DFT results

DFT (r2SCAN) run on glaserite-type MoTl2O4 finished: formation energy = -1.67 eV per atom
r2SCAN+rVV10 run on orthorhombic SnCd2O4 finished: formation energy = -1.62 eV per atom
r2SCAN+rVV10 run on tetragonal CdAg2GeTe4 (#82) finished: formation energy = -0.17 eV per atom
DFT (r2SCAN) run on Cu3Au-type InNi3 finished: formation energy = -0.04 eV per atom [expt.: InNi3 (P63/mmc): formation enthalpy -47.1 kJ/mol (at 298 K)]
DFT (r2SCAN) run on orthorhombic RhMnGe (#46) finished: formation energy = -0.54 eV per atom
DFT (r2SCAN) run on orthorhombic Zn2CaO3 (#44) finished: formation energy = -2.07 eV per atom
DFT (r2SCAN) run on tetragonal Ag2La4O (#139) finished: formation energy = -0.98 eV per atom
DFT (r2SCAN) run on tetragonal CrZr5Sb2 (#140) finished: formation energy = -0.54 eV per atom
r2SCAN+rVV10 run on KBiP2S6 (P21) finished: formation energy = -0.64 eV per atom
r2SCAN+U run on orthorhombic V2O3 (#73) finished: formation energy = -2.52 eV per atom [expt.: V2O3 (R-3c): formation enthalpy -290 kcal/mol (298 K)]
DFT (r2SCAN) run on tetragonal In2CuPS2 (#119) finished: formation energy = -0.54 eV per atom
DFT (r2SCAN) run on orthorhombic Ni2Y3Si2 (#71) finished: formation energy = -0.73 eV per atom
DFT (r2SCAN) run on rhombohedral VAgI3 (#148) finished: formation energy = -0.62 eV per atom
DFT (r2SCAN) run on ScCo4Ge6 (R-3m) finished: formation energy = 0.16 eV per atom
DFT (r2SCAN) run on tetragonal CoFe3Pr2Ge4 (#115) finished: formation energy = -0.45 eV per atom
DFT (r2SCAN) run on rocksalt NaBr (#225) finished: formation energy = -1.81 eV per atom [expt.: formation enthalpy -361 kJ/mol, or -1.87 eV/atom (cubic, 298 K)]
DFT (r2SCAN) run on orthorhombic Pt2Ni3Fe3 (#47) finished: formation energy = -0.24 eV per atom
r2SCAN+rVV10 run on β-Ti4Bi2O11, no spin finished: formation energy = -2.81 eV per atom
DFT (r2SCAN) run on half-Heusler MgLiP (#216) finished: formation energy = -0.90 eV per atom
DFT (r2SCAN) run on hexagonal IrB3 (#194) finished: formation energy = -0.02 eV per atom
DFT (r2SCAN) run on cubic Sn3Rh2Li3 (#224) finished: formation energy = -0.49 eV per atom
DFT (r2SCAN) run on tetragonal NiBa2H5 (#129) finished: formation energy = -0.53 eV per atom
DFT (r2SCAN) run on orthorhombic Ni5Fe7 (#65) finished: formation energy = -0.04 eV per atom
r2SCAN+U run on pyroxmangite (MnSiO3) (#2) finished: formation energy = -2.71 eV per atom [expt.: MnSiO3 (rhodonite, P-1): formation enthalpy -1321.6 kJ/mol, or -2.7395 eV/atom (298.15 K)]
DFT (r2SCAN) run on triclinic InAsO4·H2O (#2) finished: formation energy = -1.42 eV per atom
DFT (r2SCAN) run on monoclinic Zr4YN4 (#12) finished: formation energy = -1.74 eV per atom
r2SCAN+U run on monoclinic Cr2FeLi3O6 (#12) finished: formation energy = -2.25 eV per atom
DFT (r2SCAN) run on rhombohedral CrFeO3 (#148) finished: formation energy = -2.07 eV per atom
DFT (r2SCAN) run on hexagonal Ni2MgHoAs2 (#194) finished: formation energy = -0.85 eV per atom
DFT (r2SCAN) run on orthorhombic Cu15YGd4Ba10O35 (#47) finished: formation energy = -2.04 eV per atom
hybrid DFT (HSE06) run on tetragonal InNaTe2 (#140) finished: formation energy = -0.71 eV per atom
DFT (r2SCAN) run on orthorhombic Bi2O2S (#58) finished: formation energy = -1.04 eV per atom